Computed values

Formula, Method, Spin moment of Mn [μB], Spin moment of V [μB], measured
full-Heusler Mn2VAl, optB86b-vdW, 1.33, 0.68, "ordered moment = 1.5 μB (L21, for Mn, 298 K, neutron powder diffraction), ordered moment = 0.9 μB (for V, by neutron diffraction)"